Calculated properties

Q: What does rVV10 give for Hf3Ti2S4Se6 in Cm?
A: The volume per atom is 23.3 Å³ per atom.

Task: estimate the MACE-MPA-0 (machine-learned potential) result for Fe5Ni7 in C2/m.
Answer: volume per atom 11.4 Å³ per atom

Task: estimate the HSE06 result for ZnGa2Se4 in Fd-3m.
Answer: volume per atom 21.9 Å³ per atom

Task: estimate the PBEsol result for PtPd3 in I4/mmm.
Answer: volume per atom 14.6 Å³ per atom

Task: estimate the PBEsol result for Hf3CoGa3 in C2/m.
Answer: volume per atom 16.8 Å³ per atom

Task: estimate the r2SCAN result for Ca5Ag in P4/mmm.
Answer: volume per atom 36.7 Å³ per atom

Task: estimate the SevenNet-l3i5 (machine-learned potential) result for Nb12Ga6B5C in P-31m.
Answer: volume per atom 15.3 Å³ per atom

Task: estimate the PBEsol result for Cu2GeS2Te in Imm2.
Answer: volume per atom 20.4 Å³ per atom

Task: estimate the r2SCAN result for OsTlO3 in R-3.
Answer: volume per atom 16.9 Å³ per atom

Task: estimate the PET-MAD-S 1.6 (machine-learned potential) result for TiAuAlGa in Pmmm.
Answer: volume per atom 15.7 Å³ per atom

Task: estimate the r2SCAN result for BaSrSi in Pnma.
Answer: volume per atom 36.2 Å³ per atom

Q: What does PBEsol give for ordered BaAs2.5P0.5 in Cm?
A: The volume per atom is 26.5 Å³ per atom.

Q: What does r2SCAN give for hexagonal diamond Si in P63/mmc?
A: The volume per atom is 20.2 Å³ per atom.
Measurements on Si (Fd-3m) find a volume of 20.02 Å³/atom (diffraction).

Q: What does Stillinger-Weber (force field) give for Cd4ZnSSe4 in Imm2?
A: The volume per atom is 26.1 Å³ per atom.

Task: estimate the r2SCAN result for Ag4Al3 in Cm.
Answer: volume per atom 16.5 Å³ per atom

Q: What does rVV10 give for TaGeTe4 in Cmc21?
A: The volume per atom is 29.5 Å³ per atom.